Calculated properties

At the BLYP level, Bi2CoNiO6 (space group P4mm) (remark: doubtful: it includes the strain energy of another functional's geometry) shows a heat of formation of -0.9 eV/atom. At the r2SCAN+D4 level, ZnCd3O4 (space group P-43m) (remark: doubtful: it includes the strain energy of another functional's geometry) shows a heat of formation of -1.3 eV/atom. At the MACE-MPA-0 (machine-learned potential) level, chalcopyrite CdSnP2 (space group I-42d) shows a heat of formation of -0.1 eV/atom. When it is measured, the formation enthalpy is -0.233 eV/atom. At the DFT (LDA) level, Sn2SSe3 (space group P3m1) shows a heat of formation of -0.4 eV/atom. According to DFT-r2SCAN, VW2TaO8 (space group Cmm2) has a heat of formation of -2.4 eV/atom. According to PBE+U, AgCr2ReO8 (space group I-4) has a heat of formation of -1.6 eV/atom. At the DFT (LDA) level, Sn4S3Se4Te (space group P3m1) (remark: doubtful: it includes the strain energy of another functional's geometry) shows a heat of formation of -0.3 eV/atom. At the DFT-r2SCAN level, Sr2SnZrO6 (space group P4/mmm) shows a heat of formation of -3.0 eV/atom. At the DFT-r2SCAN level, ScInN2 (space group Cm) (remark: doubtful: it includes the strain energy of another functional's geometry) shows a heat of formation of -1.0 eV/atom. At the DFT (LDA) level, cubic Laves phase ZrMn2 (ferromagnetic) (remark: doubtful: it includes the strain energy of another functional's geometry) shows a heat of formation of -0.2 eV/atom. Experiment gives ZrMn2 (P63/mmc) a formation enthalpy of -66.6 kJ/mol, or -0.2301 eV/atom (high-temperature drop calorimetry). At the PET-OMat-S (machine-learned potential) level, Ga2AlP3 (space group P63mc) shows a heat of formation of -0.5 eV/atom. At the DFT-PBEsol level, Mn6RuPtC2 (space group P4/mmm) (remark: doubtful) shows a heat of formation of -0.1 eV/atom. According to PET-OMat-S (machine-learned potential), CaLaPd4Ge4 (space group C2/m) has a heat of formation of -0.8 eV/atom. At the PET-MAD-S 1.6+D3(BJ) (machine-learned potential) level, CsYF4 (space group R-3m) shows a heat of formation of -4.0 eV/atom. At the MACE-MPA-0 (machine-learned potential) level, ZrSnSe4 (space group Imma) shows a heat of formation of -0.8 eV/atom. At the DFT-PBE level, cubic K2SnBr6 (space group Fm-3m) shows a heat of formation of -1.3 eV/atom. As measured, K2SnBr6 (phase not stated) has a formation enthalpy of -1218 kJ/mol (298 K). At the DFT (LDA) level, In2GaAlSe6 (space group Cm) shows a heat of formation of -0.5 eV/atom. At the DFT-PBEsol level, Al2PAs (space group P3m1) shows a heat of formation of -0.5 eV/atom. At the PBE+D4 level, CsAuAgCl3 (space group Ama2) shows a heat of formation of -0.9 eV/atom. According to MACE-MPA-0 (machine-learned potential), Sr2BiNbSe6 (space group P4/mmm) has a heat of formation of -0.8 eV/atom. According to PBE+D2, InBPSb (space group Pmm2) (remark: doubtful: it includes the strain energy of another functional's geometry) has a heat of formation of 0.3 eV/atom. At the LAK level, BaPd2Bi2 (space group P4/mmm) shows a heat of formation of -0.5 eV/atom. At the DFT-PBE level, Be3La2Sb4 (space group P-6m2) shows a heat of formation of -0.2 eV/atom. According to r2SCAN+rVV10, ZnIn2SnO6 (space group P-6m2) (remark: doubtful: it includes the strain energy of another functional's geometry) has a heat of formation of -1.7 eV/atom.